| Formula | Symmetry | System | lab value | Theory | Remark | Result |
|---|---|---|---|---|---|---|
| hexagonal ZrN (zirconium mononitride) | P6_3/mmc | - | ZrN (fcc, Fm-3m): Young's modulus = 510 GPa; ZrN (rock salt, Fm-3m): shear modulus = 153 GPa (average shear modulus) | r²SCAN | - | shear modulus 175 GPa; Young's modulus 427 GPa |
| monoclinic MgSc2TaS6 | C2/m | - | - | r²SCAN+rVV10 | - | density 4.03 g/cm³; energy above competing phases 29 meV/atom; cohesive energy 5.49 eV/atom; states at Fermi level 0.07 per eV per atom |
| rhombohedral MgAl2S4 (magnesium thioaluminate) | R-3m | - | MgAl2S4 (Pnma): volume = 19.10 Å³/atom (diffraction) | r²SCANh | - | volume 21 Å³ per atom |
| hexagonal Ti2Fe2GaC3 | P6_3/mmc | - | - | GGA-PBEsol | - | shear modulus 104 GPa; Young's modulus 269 GPa |
| monoclinic Rb4MoS5 | P2_1 | start: HSE06 | - | derived from G₀W₀@HSE06 | - | widening of HSE06's gap by G0W0 0.88 eV |
| trigonal NbCrAs2 | P-3m1 | - | - | r²SCAN | - | bulk modulus 120 GPa |
| cubic Sc46Ta15Al47 | Fm-3m | - | - | r²SCAN | - | density 4.90 g/cm³; energy above competing phases 27 meV/atom; cohesive energy 4.78 eV/atom; states at Fermi level 0.44 per eV per atom |
| CuAuSe | P21/m | - | - | r²SCAN+rVV10 | - | magnetic moment 0.0 μB per atom |
| cubic NaBaTaReO6 | F-43m | (311) slab | - | r²SCAN | - | surface energy 1.5 J/m² |
| orthorhombic ScMoFeRu3Ga2 | Cmme | - | - | GGA-PBEsol | - | shear modulus 90 GPa; Young's modulus 236 GPa |
| monoclinic AuGaHfO3 | P2_1/c | - | - | r²SCAN | - | density 10.01 g/cm³; energy above competing phases 73 meV/atom; cohesive energy 5.96 eV/atom; states at Fermi level 0.03 per eV per atom |
| rhombohedral TlSbO3 | R-3 | - | - | r²SCAN | - | density 6.79 g/cm³; cohesive energy 4.03 eV/atom |
| Cu3AsTe4 | P-43m | - | - | r²SCAN+rVV10 | - | shear modulus 18 GPa; Young's modulus 48 GPa |
| monoclinic Co2As2O7 (cobalt(II) pyroarsenate) | Cc | - | - | r²SCAN+U | - | density 4.73 g/cm³; energy above competing phases 17 meV/atom |
| LiGaS2 | Pna21 | - | band gap = 4.15 eV | r²SCANh | - | calculated band gap 4.3 eV |
| SbTe5 | P2/m | - | - | optB86b-vdW | - | formation energy 0.0 eV per atom |
| ReB2-type manganese diboride | - | (10-10) slab | MnB2 (P6/mmm): work function = 4.14 eV (thermionic emission) | r²SCAN | - | work function 4.1 eV |
| V4Mn2C5 | C2/m | double counting: fixed, bands: r2scan, kelvin: 600 | - | r²SCAN+DMFT at 600 K with a fixed double counting | - | magnetic ions' share of the states at the poorer edge of the gap by DMFT, taken as 0 if there is no gap or a wide band sets it 0.00 % |
| monoclinic Cu2PSe4F | C2 | - | - | r²SCAN+rVV10 | - | formation energy -0.4 eV per atom |
| trigonal BaSrTiF6 | P3m1 | - | - | r²SCAN+U | - | volume 16 Å³ per atom |
| CrP2N5 | P-1 | - | - | HSE06+D3 | - | calculated band gap 3.2 eV |
| orthorhombic Mn2Si3O8 | P222_1 | - | - | r²SCAN | - | formation energy -2.7 eV per atom |
| HfAuIn | F-43m | - | - | r²SCAN | - | magnetic moment 0.0 μB per atom |
| Tm8Te | P-62m | - | - | r²SCAN | 4f moments left out | magnetic moment 0.0 μB per atom |